First-principles data

SevenNet-0 (machine-learned potential) gives FeTe [P6₃/mmc, hexagonal] an atomic volume of 18.3 A^3/atom. In the lab, it shows a volume of 17.67 Å³/atom (diffraction).
MACE-MPA-0 (machine-learned potential) gives MgSc₂N [P6₃/mmc, hexagonal] (ε_biax = +1.5% in the (0001) plane) an energy relative to the unstrained structure of 4.840 meV per atom and a mean in-plane stress σ_∥ (positive = tensile) of 2.814 GPa.
rev-vdW-DF2 gives Ge₂Bi₂S₂Te₃ [R3m, rhombohedral] an effective mass of electrons of 0.22 m₀.
HSE06+D3(BJ) gives NS₂ [P4₂nm, tetragonal] (under 4 GPa) a theoretical lowest direct band-gap energy E_dir of 1.950 eV.
TM gives MnGa₂PO₈ [Cmmm, orthorhombic] a net spin moment of 0.19 μB/atom.
PET-OMat-S (machine-learned potential) predicts that MgFePd₆ [P4/mmm, tetragonal] (ε_biax = -2% in the (001) plane) has an energy relative to the unstrained structure of 5.306 meV per atom and a mean in-plane stress σ_∥ (positive = tensile) of -2.949 GPa.
PBEsol gives YGe₃ [Cmcm, orthorhombic] (under 6 GPa) an atomic volume of 18.8 A^3/atom.
rSCAN predicts that Co₃Al₂ [P4/mmm, tetragonal] (ε_biax = +1.5% in the (001) plane) has a density of electronic states g(E) within roughly 0.2 eV on either side of the Fermi level of 0.582 states/eV per atom, a spin polarization near the Fermi level of -25.93 % and a highest spin moment of any atom of 2.067 μB.
HISS+SOC predicts that ZrIr2Co [P4/mmm] (-2.4% biaxial strain in the (100) plane) has an atomic volume of 14.2 A^3/atom.
r2SCAN+D3(BJ) predicts that C₄H₂₁NO₆ [P2₁/m, monoclinic] (remark: doubtful: two programs disagree under rVV10) has a unit cell dimension a of 7.457 Å, a lattice parameter b of 7.899 Å and a unit-cell parameter c of 8.490 Å. As measured, C4H21NO6 (P21/m) has a = 7.735, b = 8.094, c = 8.698 Å (single crystal, 100 K, single-crystal X-ray diffraction, on the paper's own axes).
r2SCAN predicts that Zr₆RuC [P1̄, triclinic] has a theoretical E_gap of 0.00 eV.
PET-OMat-S (machine-learned potential) gives ZnHg₄S₄Se [P1, triclinic] a bulk modulus B_0 of 50 GPa.
r2SCAN predicts that WIr₂Co [Ama2, orthorhombic] has a Poisson's ratio (Hill) of 0.275, a longitudinal sound speed in the polycrystalline material of 5.393 km/s, a transverse acoustic velocity v_T in polycrystalline form of 3.004 km/s and a Debye temperature (elastic) of 416.4 K.
HSE06 predicts that BaCu₂SnS₄ [I222, orthorhombic] (under 1 GPa) has an atomic volume of 23.6 A^3/atom.
PBEsol gives Cu₂SiSe₃ [Cm, monoclinic] (remark: doubtful: it relaxed to a cell whose proportions differ from the given one's by over 8%) a density of electronic states g(E) within roughly 0.4 eV on either side of the Fermi level of 0.154 states/eV per atom.
BEEF-vdW gives B2 CoFe [Pm3̄m, cubic] a density of electronic states g(E) within roughly 0.2 eV on either side of the Fermi level of 0.786 states/eV per atom, an avg. Fermi velocity v_F of 3.719 10⁵ m/s, a spin polarization near the Fermi level of -62.27 %, a highest spin moment of any atom of 2.796 μB, a magnetocrystalline anisotropy energy (positive for an easy axis) of 0.000 meV per atom and a K_u of 0.000 MJ/m³. Measurements on CoFe (Pm-3m) find an ordered moment of 2.9 μB (for Fe). Measurements on Fe0.5Co0.5 (alloy) find a magnetic anisotropy constant of -0.0068 MJ/m³ (293 K, K1).
HSE06 gives NaInTiF₆ [P312, trigonal] a theoretical lowest direct band-gap energy E_dir of 3.364 eV.
r2SCAN gives Hg₂GeSiP₄ [I4̄, tetragonal] a C33 of 113.0 GPa, a C44 of 57.68 GPa, a Poisson's ratio (Hill) of 0.270, a longitudinal sound speed in the polycrystalline material of 4.809 km/s, a transverse acoustic velocity v_T in polycrystalline form of 2.697 km/s and a Debye temperature (elastic) of 320.2 K.
r2SCAN predicts that FePt₂Mn [Pmmm, orthorhombic] (remark: not the ground state) has a bulk modulus B_0 of 196 GPa.
r2SCAN+rVV10 gives C₄H₆ [C2/m, monoclinic] (remark: doubtful) a directionally averaged hole effective mass (harmonic mean) of 1.319 m₀.
HSE06 gives RbMgCuTe₂ [I4̄m2, tetragonal] (remark: doubtful) a directionally averaged hole effective mass (harmonic mean) of 0.563 m₀.
GAM predicts that Sc₂GeSe₄ [Fd3̄m, cubic] has an atomic volume of 27.3 A^3/atom.
LDA predicts that NaScSe₂ [P3m1, trigonal] has an effective mass of electrons of 1.00 m₀.
PET-MAD-S 1.6 (machine-learned potential) predicts that Ta₄AuC₂As [P6̄m2, hexagonal] has an atomic volume of 14.5 A^3/atom.
MS0 predicts that NaAgIn₂Se₄ [Ama2, orthorhombic] (remark: doubtful: it includes the strain energy of another functional's geometry) has an E_f of -0.58 eV/atom.
r2SCAN gives post-perovskite Fe₂O₃ [Cmcm, orthorhombic] (ε_biax = -2.4% in the (001) plane) a first-shell Fe bond distance (max.) of 2.678 Å and an out-of-plane strain ε_⊥ for the (001) orientation of 3.414 %.
SCAN+rVV10 gives Mg₄IrPtAl₂ [P6̄m2, hexagonal] (ε_biax = -1% in the (0001) plane) a density of electronic states g(E) within roughly 0.2 eV on either side of the Fermi level of 0.386 states/eV per atom, an energy relative to the unstrained structure of 2.617 meV per atom and a mean in-plane stress σ_∥ (positive = tensile) of -2.715 GPa.
GLLB-SC predicts that C₃ClN [P2₁/m, monoclinic] (under 3 GPa) has an effective mass of electrons of 1.09 m₀.
vdW-DF-C09 gives BaLa2O4 [Cmcm] (-0.75% uniaxial strain along [100]) a directionally averaged hole effective mass (harmonic mean) of 1.721 m₀.
PBEsol predicts that Cr₃Pd [Pm3̄n, cubic] (keeping the V₃Pd lattice) has a net spin moment of 0.00 μB/atom.
PET-MAD-S 1.6 (machine-learned potential) predicts that Si₅GeSn₄ [R3m, rhombohedral] (ε_biax = +0.5% in the (101̄0) plane) has an atomic volume of 26.3 A^3/atom.
HSE06 gives Ta₂MnPd₉ [P4/mmm, tetragonal] an atomic volume of 15.2 A^3/atom.